Calculated properties

According to PBEsol, Ga at the Si position (GaSi) (next to 4 Pt, 3 Ti and 2 Zr) in orthorhombic ordered Zr₀.₅Ti₀.₅PtSi (space group #31) (1 in every 8 substituted) has a substitution energy of 0.90 eV.

According to LAK, a CuPt-ordered In₀.₅Ga₀.₅Sb(112̄0) slab (film thickness 11.4 Å) has an IP of 4.69 eV.

As measured, NbC (Fm-3m) has a volume of 11.16 Å³/atom (diffraction). At the r2SCAN level, rock-salt NbC shows a cell volume per atom of 11.3 Å^3/atom.

According to TPSS, a tetragonal strontium tin nitride SrSnN₂(100) slab (space group #129) (film thickness 4.0 Å) has an IP of 3.42 eV.

According to PBEsol, monoclinic BaPbF₂ClI (space group #6) has a ρ of 6.173 g cm⁻³, a mean NN distance of 2.763 Å, a lattice parameter a of 8.058 Å, a b of 4.269 Å, a unit-cell edge length c of 8.521 Å and a lattice angle β of the conventional cell of 90.22 deg.

According to optB88-vdW, a tetragonal Ir-Pt compound IrPt₃(110) slab (space group #123) (film thickness 4.0 Å) has a WF of 6.01 eV.

At the optB88-vdW level, hexagonal ordered Ta₀.₅Nb₀.₅Cr₂ (space group #186) shows an average DOS within approximately ±0.4 eV of the Fermi level of 1.048 states/eV per atom.

At the PBE level, a neutral O interstitial in SnGe3Si8 (space group P1) (24-atom cell, from the pure elements) shows an energy of formation of -2.48 eV.

In experiments on NbB2 (hexagonal, P6/mmm), the density is 6.97 g/cm³. At the PBEsol level, orthorhombic niobium boride NbB₂ (space group #65) shows a lattice parameter a of 3.099 Å, a b of 5.365 Å, a unit-cell edge length c of 3.289 Å, a ρ of 6.957 g cm⁻³, a mean NN distance of 2.001 Å and an average distance from Nb to its 12 nearest neighbors of 2.430 Å.

According to non-SCC DFTB (tight binding), a trigonal C₂Si(112̄0) slab (space group #156) (film thickness 8.8 Å) has a surface energy of 2.05 J m⁻².

At the PBEsol level, trigonal Ni-Au-Cu-In compound NiAuCu₂In₂ (space group #156) shows a calculated Eg of 0.00 eV.

At the PBEsol level, tetragonal cobalt zirconium silicide Co₂ZrSi₂ (space group #139) shows a lattice parameter a of 3.709 Å, a unit-cell edge length c of 9.604 Å, a ρ of 6.666 g cm⁻³, a mean NN distance of 2.355 Å and a shortest nearest-neighbor distance of 2.226 Å.

At the PBE level, orthorhombic In₃P₂Sb (space group #44) shows a formation energy per atom of -0.17 eV atom⁻¹.

According to revPBE, a neutral S vacancy defect (VS) (site 2 of 4) in hexagonal niobium tungsten sulfide NbW₃S₈ (space group #187) (36-atom supercell, referenced to the pure elements) (remark: doubtful: it includes the strain energy of another functional's geometry) has an energy of formation of 2.79 eV.

At the PET-OMat-S (machine-learned potential) level, hexagonal YNbN₂S (space group #187) shows a formation energy per atom of -1.37 eV atom⁻¹.

At the HSE06 level, OsRu3GeSn3 (space group P1) (remark: doubtful: it includes the strain energy of another functional's geometry) shows an enthalpy of mixing ΔH_mix from the R3 end members Ru₄GeSn₃ and Os₄GeSn₃ of -4.253 meV per atom.

At the PBE level, an orthorhombic titanium silicide TiSi(100) slab (space group #65) (film thickness 3.6 Å) (remark: doubtful) shows an average DOS within approximately ±0.2 eV of the Fermi level of 0.836 states/eV per atom.

At the PBEsol level, Nb4CN (space group P21/m) shows a lowest zone-centre optic mode frequency (negative when imaginary) of 115.8 cm^-1.

According to r2SCAN, a monoclinic Ni-Al compound NiAl₅(001) slab (space group #10) (film thickness 12.9 Å) (remark: doubtful: the cells may differ in a second way, such as a distortion that only some of them made, so their differences needn't come from the stated change) has an average DOS within approximately ±0.2 eV of the Fermi level of 0.442 states/eV per atom.

At the PBEsol level, a 2D sheet of magnesium iodide MgI₂ shows an IP of 6.37 eV.

According to PBEsol, monoclinic BaPCl (space group #9) has a shear sound speed (polycrystalline) of 1.756 km/s and a Debye temperature ΘD from the average sound velocity of 190.2 K.

At the BLYP level, a tetragonal lanthanum manganese silicide LaMn₂Si₂(101) slab (space group #139) (film thickness 3.7 Å) shows a WF of 4.32 eV.

At the PBE level, the (10-10) surface of L11 CoPt (space group R-3m) (5.5 Å film) shows a surface energy of 1.89 J m⁻².

At the PBEsol level, a neutral S antisite on the vanadium site (S_V) in a sheet of vanadium sulfide VS₂ (supercell of 36 atoms) shows an out-of-plane distance between the outermost atoms of 3.033 Å, a mean outward NN displacement Δr around the defect of -0.106 Å and a maximum change in position of a host atom of 0.173 Å.

At the r²SCAN+rVV10 level, a 2D sheet of HfTeS (remark: doubtful: it includes the strain energy of another functional's geometry) shows a mixing energy relative to isostructural HfS₂ and HfTe₂ sheets of 19.35 meV per atom.

At the PBE level, a monoclinic ordered In₀.₅Ga₀.₂₅Al₀.₂₅N(010) slab (space group #8) (film thickness 5.0 Å) shows an IP of 5.25 eV.

According to AM05, a 2D sheet of indium aluminum telluride In₅AlTe₆ (remark: doubtful) has an E_vac − E_CBM of 3.60 eV.

In experiments on Sr2Si (Pnma), the volume is 33.35 Å³/atom (diffraction). At the PBEsol level, Sr2Si (space group Pnma) shows a cell volume per atom of 32.0 Å^3/atom.

According to PET-OMat-S (machine-learned potential), trigonal calcium zinc antimonide CaZn₂Sb₂ (space group #164) has a formation energy per atom of -0.44 eV atom⁻¹.

At the r²SCAN+rVV10 level, monoclinic indium bismuth scandium telluride InBiSc₂Te₆ (space group #6) (remark: doubtful: it includes the strain energy of another functional's geometry) shows a formation energy per atom of -0.84 eV atom⁻¹.

At the PBE level, Ni at the Li position (NiLi) in cubic Li₂S (1 in every 32 substituted) shows a substitution energy of 2.83 eV.

In experiments on bulk SiO2 (P42/mnm), the optical gap is 8.75 eV (single crystal, 290 K, optical absorption threshold). At the PBE level, the (100) facet of stishovite (SiO₂) (space group #136) (film thickness 6.4 Å) shows a calculated minimum direct band gap of 4.560 eV.